Calculated properties

We ran HSE12s on BiSb2GaTe6 (space group P1) and found that its theoretical band gap is 0.6 eV.
We ran optB88-vdW on a sheet of MoReS3Se (space group Cm) (3 layers) and found that its theoretical band gap is 0.0 eV.
We ran GGA-PBEsol on the (100) facet of SnZn2Sb2 (space group I4cm) (12.5 Å film) and found that its theoretical band gap is 0.0 eV.
When the (100) facet of Hf2CuIn (space group I4/mmm) (4.4 Å film) is calculated with r²SCAN (remark: doubtful: the gap is so narrow that the bands may be crossed or inverted), the theoretical band gap is 0.1 eV.
When the (100) facet of BaMgS2 (space group Pnma) (7.1 Å film) is calculated with HISS+SOC, the theoretical band gap is 2.9 eV.
When the (110) facet of lead hexafluorozirconate (PbZrF6) (space group Cmme) (15.6 Å film) is calculated with HSE, the theoretical band gap is 6.7 eV.
When Rb4Cd2PbSn (space group Amm2) is calculated with HSE, the theoretical band gap is 0.4 eV.
We ran HISS on Sc5SiTe5 (space group C2/m) and found that its theoretical band gap is 0.0 eV.
When AgZn2AlO4 (space group Fmm2) is calculated with r²SCAN, the theoretical band gap is 0.7 eV.
When Si2SeS (space group P1) is calculated with HSE, the theoretical band gap is 0.9 eV.
We ran r2SCAN+SOC on the (100) facet of InGa2N2As (space group Imm2) (3.4 Å film) and found that its theoretical band gap is 0.7 eV.
When CdHgSSe (space group P3m1) is calculated with HSEsol, the theoretical band gap is 0.6 eV.
We ran r²SCAN on the (110) facet of Rb2VF2Cl4 (space group C2/m) (22.4 Å film) and found that its theoretical band gap is 1.1 eV.
We ran HSEsol on the (11-20) facet of CoAuSn6 (space group R-3) (12.6 Å film) and found that its theoretical band gap is 0.0 eV.
When Cd2HgSeTe2 (space group Cm) is calculated with HSE, the theoretical band gap is 0.8 eV.
When the (100) facet of Ti4Nb4Zn (space group I4/mmm) (18.7 Å film) is calculated with HSE, the theoretical band gap is 0.0 eV.
We ran HSEsol on the (101) facet of Sc5In4Ga (space group P4/mmm) (9.4 Å film) and found that its theoretical band gap is 0.0 eV.
We ran HSE on K2TaNbO6 (space group Fm-3m) and found that its theoretical band gap is 3.2 eV. Experimentally, KTa0.5Nb0.5O3 (alloy) has a band gap of 3.6 eV.
When the (100) facet of In4SbSe3 (space group I4/mmm) (8.8 Å film) is calculated with HSE, the theoretical band gap is 0.0 eV.
We ran HISS on Al6As5Se (space group C2/m) and found that its theoretical band gap is 0.0 eV.
When Ba3GeO (space group I4/mcm) is calculated with r2SCANh, the theoretical band gap is 0.5 eV. As measured, Ba3GeO (Pnma) has an optical gap of 0.58 eV (at an unstated temperature, by diffuse reflectance, on a polycrystal).
We ran GGA-PBEsol on the (110) facet of TiNbMoAl (space group P4mm) (4.6 Å film) and found that its theoretical band gap is 0.0 eV.
When a sheet of Pt3TeS2Se3 (space group Cm) (2 layers) is calculated with HSE06+D3(BJ), the theoretical band gap is 1.1 eV.
We ran r²SCAN on a (100) film of TlInSe (about 11 Å thick (on the ordered crystal's own axes), with Ag for the outermost Tl) and found that its theoretical band gap is 0.5 eV.
We ran HSE03 on the (010) facet of Hg2Zn3Se4Te (space group R3m) (4.2 Å film) and found that its theoretical band gap is 2.3 eV.
When SnCd2HgS4 (space group I-4) is calculated with r²SCAN, the theoretical band gap is 1.0 eV.
We ran DD-r2SCANH on BaSrCrNbO6 (space group F-43m) (remark: not the ground state) and found that its theoretical band gap is 3.7 eV.
When Nb4PdPt3Ge4 (space group Pm) is calculated with HSEsol, the theoretical band gap is 0.0 eV.
We ran HISS+SOC on the (11-20) facet of In4PAsSb2 (space group P3m1) (8.8 Å film) and found that its theoretical band gap is 1.6 eV.
When the (101) facet of Sc3Ir2Sn (space group P4/mmm) (9.0 Å film) is calculated with GGA-PBEsol, the theoretical band gap is 0.0 eV.
We ran PBEsol+SOC on the (001) facet of U2RhC2 (space group I4/mmm) (6.2 Å film) and found that its theoretical band gap is 0.0 eV. Measurements on bulk U2RhC2 (I4/mmm) find a band gap of 0 eV (a metal, no gap).
We ran HSE on HfGaAl2 (space group Fmmm) and found that its theoretical band gap is 0.0 eV.